First-principles data

AtCl3 (Cmc21, no. 36), shear strain of +5.4% between the [100] and [001] directions by rVV10 (remark: doubtful: it relaxed to a cell whose proportions differ from the given one's by over 8%) => strain energy 1.248 meV atom⁻¹, σ_shear 0.239 GPa
Al2SbAs (P4/mmm, no. 123) by DFT (r2SCAN) (remark: doubtful: the k-mesh, or the interpolation on it, may be too coarse; without LO-TO splitting) => highest optical phonon frequency at Γ 274 cm^-1
LaZrTaO6 (P42nm) by r²SCAN+rVV10 => average electron effective mass 2.13 m₀
Sn4AsBr5 (C2/m, no. 12) by hybrid DFT (HSE06) => maximum zone-centre phonon frequency ω_max of the modelled cell 168.1 cm^-1
LiAgGa2S4 (I-42m, no. 121), under biaxial strain of +2.4% in the (001) plane, other dimensions fixed by DFT-PBEsol => lowest zone-center optical phonon frequency (negative if imaginary) 60.35 cm^-1
SrCaNi2C2 (Fmmm, no. 69) by BLYP => heat of formation -0.2 eV atom⁻¹
SrCdCu4O6 (Pmm2) by hybrid DFT (HSE06) => heat of formation -0.9 eV atom⁻¹
Al5As2Sb3 (I-4m2, no. 119), +1% (001) biaxial strain by DFT (r2SCAN) => out-of-plane strain ε_⊥ for the (001) orientation -0.962 %
stannite Cu2HgSnSe4 (I-42m, no. 121), under uniaxial strain of +1% in the [110] direction by SevenNet-l3i5+D3(BJ) (machine-learned potential) => V/N 25 Å^3/atom [experimental value: unstrained Cu2HgSnSe4 (I-42m): volume = 24.25 Å³/atom (diffraction)]
CaLiAuAl (Cmc21, no. 36), constrained to the CaMgAuAl lattice by optB88-vdW => calculated energy gap 0.0 eV
LaIr2Zn2 (I4/mmm) by DFT (r2SCAN) => ρ_0 × λ (∥ c) 14.91 10⁻¹⁶ Ω m²
RuWCN (I41md), on the lattice of TiWCN by rev-vdW-DF2 => density of electronic states g(E) within roughly 0.2 eV on either side of the Fermi level 0.889 states/eV per atom
LaCu4 (I4/mmm, no. 139) by DFT-PBEsol => heat of formation 0.0 eV atom⁻¹
CsRb2ReO4 (I-4), +2.4% biaxial strain in the (001) plane by hybrid DFT (HSE06) => calculated E_g (direct) 3.378 eV, strain energy 3.488 meV atom⁻¹, average in-plane stress (tensile positive) 1.013 GPa
CrAu5 (P4/mmm) by DFT (r2SCAN) (remark: not the ground state) => heat of formation 0.0 eV atom⁻¹
Mg4Cd2Te5Se (P1) by SevenNet-0 (machine-learned potential) => V/N 34 Å^3/atom